ScHf4N4 [I4/m] / DFT-PBEsol / density of states within about 0.2 eV of the Fermi level 0.332 states/eV per atom / shear modulus (Hill average) 141.9 GPa / Young's modulus (Hill average) 351.3 GPa / elastic constant C11 401.4 GPa / elastic constant C12 131.2 GPa / elastic constant C13 111.0 GPa
Na2TaBiO6 [R3], biaxial ε_∥ = +0.8%, (0001) plane / DFT-PBEsol / volume 12.6 Å³/atom
Fe2IrAl3 [P4/mmm] / rev-vdW-DF2 / density of states within about 0.4 eV of the Fermi level 0.769 states/eV per atom / spin polarisation near the Fermi level -45.17 % / largest spin moment on one atom 0.562 μB
potassium hexafluoroarsenate [R-3] / PET-OMAD-S+D3(BJ) (machine-learned potential) (remark: without LO-TO splitting) / highest zone-center phonon 676 cm-1
Mn2CdZnO4 [I-42m] / DFT-PBEsol (remark: not the ground state) / magnetic moment 1.23 μB/atom
RuIn3 [P42/mnm], +1.2% shear strain between [001] and [110] / DFT (r2SCAN) (remark: without LO-TO splitting) / highest zone-center phonon 246 cm-1
B2Al2P3As [P3m1] / LDA (VWN) / computed smallest direct gap 1.067 eV
Hf6NiGe2 [P-62m], -1% uniaxial strain parallel to [0001] / hybrid DFT (HSE06) / density of states within about 0.2 eV of the Fermi level 0.536 states/eV per atom
lutetium tantalate [Cmc2_1] / SOGGA / hole mass (harmonic mean over directions) 1.852 m_e
FeB-type MnB [Pnma] / optB88-vdW / magnetic moment 0.91 μB/atom [lab value: saturation moment per atom 0.96 μB (extrapolated to 0 K)]
Cr5Ru3 [P4/mmm] / hybrid DFT (HSE06) / lowest optical phonon at the zone centre (negative if imaginary) -57.52 cm⁻¹
w-boron nitride [P6_3mc], +1.2% uniaxial strain parallel to [11-20] / hybrid DFT (HSE06) / computed smallest direct gap 9.819 eV [lab value: BN (hexagonal (h-BN), P63/mmc): smallest direct gap 6.4 eV (film, 300 K, photocurrent spectroscopy)]